DFT results

Ca2NCl (R-3m); r²SCAN; ε∞ (r2SCAN) 4.27
Re2YSiC (Pnma); anisotropic Eliashberg theory in r2SCAN; superconducting transition temperature from anisotropic Eliashberg theory with the r2SCAN functional 0.0 K
BaZn2B2O6(0 2 1) slab (P212121); r²SCAN; surface energy γ 0.76 J/m^2
sulvanite-type Cu3VTe4 (P-43m); r²SCAN; mean atomic volume 25.7 Å³ per atom
Ba3BO3As (P63/mmc); Boltzmann equation in r2SCAN; proportion of κL due to wave-like phonon tunnelling at 300 K (Boltzmann equation, r2SCAN) 7.96 %; ratio of the largest to the smallest principal lattice thermal conductivity at 300 K calculated with r2SCAN 1.38; mean phonon Γ/ω (r2SCAN, 300 K) 3.5 %
Sn2Zn3Mg2 (R3m); r2SCAN+rVV10; magnetic moment per atom 0.00 μB/atom
Nb3TiO6 (R-3); r²SCAN; r2SCAN phonon thermal conductivity κph in the direction of best heat conduction at 300 K 13.00 W m⁻¹ K⁻¹
fergusonite thulium niobate; r²SCAN; lattice thermal conductivity along the a axis at 300 K from the Boltzmann transport equation with r2SCAN 5.73 W m⁻¹ K⁻¹; κph(300 K) parallel to b from the Peierls–Boltzmann equation at the r²SCAN level 4.25 W m⁻¹ K⁻¹; lattice thermal conductivity along [001] at 300 K obtained by solving the BTE with r2SCAN force constants 5.52 W m⁻¹ K⁻¹; mean free path above which phonons carry half of the heat at 300 K (Boltzmann transport, r²SCAN) 20.6 nm; κL (avg., isotopically pure, 300 K, r2SCAN-BTE) 5.20 W m⁻¹ K⁻¹; τ_4ph⁻¹/τ_tot⁻¹ for heat-carrying modes (r2SCAN-BTE, T = 300 K) 6.5 %
thallium hexafluoroantimonate(11-20) slab (R-3m); r2SCAN+rVV10; ionization potential (IP) 8.90 eV
InPd2Sm2 (P4/mbm); r²SCAN; mean atomic volume 22.9 Å³ per atom
Ta3Si2(1 1 1) slab (P4/mbm); r2SCAN+rVV10; workfunction 4.59 eV
WZn2O4 (Imm2); r²SCAN; bulk modulus K 182 GPa
AuCu5 (Cmmm), wavelength: 1550, thickness: 10; r²SCAN; b* 9; chroma in the L*a*b* color space 9; flat-surface solar absorptance 20 %; visible light transmittance of a film 10 nm thick 39 %; energy width of the hyperbolic regime 0.00 eV; reflectance difference between polarizations at 1550 nm 1 points
rhombohedral aluminum carbide; HSE06; optical dielectric constant 7.03; lowest optical phonon frequency at Γ 178 cm-1; highest Γ-point phonon frequency including LO–TO splitting 890 cm-1
MgMn5O8 (I-4m2); HSE06; highest Γ-point phonon frequency without LO–TO splitting (HSE06) 684 cm-1; IR intensity of the strongest mode (HSE06) 5008 km/mol per formula unit; total IR intensity per unit volume (HSE06) 62.82 km/mol per Å³; HSE06 intensity of the strongest IR band as a share of the total IR intensity 52 %; HSE06 frequency of the most intense IR mode 492 cm-1
VNb3La4O16 (P-4); r2SCAN+rVV10; mean atomic volume 13.9 Å³ per atom
FeRh5Ga4 (P4/mmm); r²SCAN; magnetic moment per atom 0.00 μB/atom
InSiS3 (P-31m); r²SCAN; bulk modulus K 26 GPa
Ti5Si4 (P41212); r²SCAN; ΔHf -0.82 eV atom⁻¹ [experiment: formation enthalpy = -683 kJ/mol (mass spectrometry)]
HfBa4O6 (R-3c), temperature: 300, mass of: Hf, mass: 91.2; Boltzmann equation in r2SCAN, with Hf's mass set to 91.2; κl,avg (300 K, BTE, r2SCAN, mass of one element modified) 2.18 W m⁻¹ K⁻¹; maximum directional κL at 300 K from the r2SCAN phonon Boltzmann transport equation with one element's mass modified 2.83 W m⁻¹ K⁻¹; smallest principal component of the lattice thermal conductivity tensor at 300 K from the Boltzmann transport equation with r²SCAN and a modified mass for one element 1.86 W m⁻¹ K⁻¹; r2SCAN-BTE phonon thermal conductivity anisotropy factor (highest/lowest direction) at 300 K after changing the atomic mass of one element 1.52; r2SCAN BTE isotope-pure κph at T = 300 K, averaged over directions, with one element assigned a different mass 2.19 W m⁻¹ K⁻¹; mean relative phonon linewidth at 300 K (BTE, r2SCAN, one element's mass changed) 3.06 %
chalcopyrite copper aluminum ditelluride; Boltzmann equation in r2SCAN; proportion of κL due to wave-like phonon tunnelling at 300 K (Boltzmann equation, r2SCAN) 1.13 %; κL anisotropy (max/min) at 300 K from the r²SCAN phonon BTE 1.01; lowest principal lattice thermal conductivity at 300 K from the phonon Boltzmann equation with r2SCAN force constants 9.76 W m⁻¹ K⁻¹; mean ratio of phonon line width to phonon frequency at 300 K (DFT-BTE, r2SCAN) 1.07 %; Tr(κL)/3 (r2SCAN, T = 300 K) 9.8 W m⁻¹ K⁻¹ [experiment: thermal conductivity = 0.032 W/(cm K), or 3.2 W/(m K) (chalcopyrite)]
Zr2GeTe(01-12) slab (R3m); r2SCAN+rVV10; surface energy γ 1.34 J/m^2
TiMnNiO4 (P4322); r2SCAN+U; ΔHf -2.38 eV atom⁻¹
W2VC2 (R-3m); r²SCAN; mean atomic volume 11.0 Å³ per atom